RhBr3 (space group C2/m), at 2 GPa / HSEsol / computed energy band gap: 2.4 eV
SrYInSnO6 (space group R3) / LDA / computed energy band gap: 2.3 eV
YGaTe3 (space group Cmc21, No. 36) / DD-RSH-CAM / computed energy band gap: 1.3 eV
KBaSeI (space group P4/mmm, No. 123) / rMS-RPBEl / computed energy band gap: 2.8 eV
Sb2Se2Te (space group R-3m, No. 166), +3% shear, axes [11-20] and [0001] / HSE06+D3 / computed energy band gap: 0.8 eV
Pt2Ag3Au3 (space group Fmmm, No. 69) / r²SCAN / computed energy band gap: 0.0 eV
Ti2VB2 (space group P4/mbm, No. 127) / HSE06 / computed energy band gap: 0.0 eV
InAl4SbAs4 (space group R3m, No. 160), (11-20) in-plane biaxial strain of -1% / HSEsol+SOC / computed energy band gap: 1.1 eV
Pb5Se4Te (space group C2/m, No. 12) / HSE06 / computed energy band gap: 0.9 eV
LaY2Ga (space group Pmm2, No. 25) / HISS+SOC / computed energy band gap: 0.0 eV
LaAu2ZnGa (space group F222, No. 22) / HSE06 / computed energy band gap: 0.0 eV
IrPt2Ag (space group Pmmm, No. 47), at the lattice parameters of IrPt2Cu / HSE06 / computed energy band gap: 0.0 eV
K2CdZrO4 (space group I-4, No. 82) / HSE06 (remark: doubtful: it relaxed to a cell whose proportions differ from the given one's by over 8%) / computed energy band gap: 4.2 eV
In3AlAs2Bi2 (space group P3m1, No. 156) / r²SCAN / computed energy band gap: 0.0 eV
SrMgAuGe2 (space group I-4m2, No. 119) / HSE12+SOC / computed energy band gap: 0.0 eV
CrAu5 (space group Cmmm), -1.5% biaxial strain in the (001) plane / r²SCAN+rVV10 / computed energy band gap: 0.0 eV
BaIn2O4 (space group Fd-3m, No. 227), at a pressure of 1.5 GPa / PBEsol / computed energy band gap: 1.7 eV; vs observed: BaIn2O4 (monoclinic, P21/c) at ambient pressure: band gap 2.8 eV (powder, diffuse reflectance)
AlP (space group P42/mnm), +1.5% biaxial strain in the (100) plane / RS-DDH / computed energy band gap: 2.4 eV; vs observed: unstrained AlP (zincblende, F-43m): band gap 2.52 eV (300 K, indirect)
Sc2Cd (space group P63/mmc, No. 194) / HSE06 / computed energy band gap: 0.0 eV
OsGaAl (space group I4mm, No. 107) / HSE06 / computed energy band gap: 0.8 eV
Zn2HgPI3 (space group Pm) / HSE06 / computed energy band gap: 2.3 eV
Hf2In2N (space group R-3m), at 12 GPa / HSE06 / computed energy band gap: 0.0 eV
TiAg3 (space group P63/mmc, No. 194), (0001) in-plane biaxial strain of -2% / r²SCAN / computed energy band gap: 0.0 eV
HfZr2S3Se3 (space group P3m1, No. 156), at the lattice parameters of TiZr2S3Se3 / MN12-SX / computed energy band gap: 1.3 eV
In2Al2NP3 (space group C2, No. 5) / mBJ / computed energy band gap: 1.4 eV
BeHF (space group I212121) / PBEsol / computed energy band gap: 6.1 eV
Ca2ZnAs2 (space group Cmc21, No. 36) / DD-r²SCANH / computed energy band gap: 1.8 eV
RuRh3 (space group Cmmm, No. 65) / HSE06 / computed energy band gap: 0.0 eV
Zr2CuZn (space group P4/mmm, No. 123) / AM05 / computed energy band gap: 0.0 eV
RbBaSrO6Cl (space group R3m) / r²SCAN / computed energy band gap: 1.7 eV
CaCoMnGe2 (space group I-4m2, No. 119), (001) in-plane biaxial strain of +1% / r²SCAN / computed energy band gap: 0.0 eV
Y2TeSeH2 (space group P-6m2, No. 187) / HISS / computed energy band gap: 2.7 eV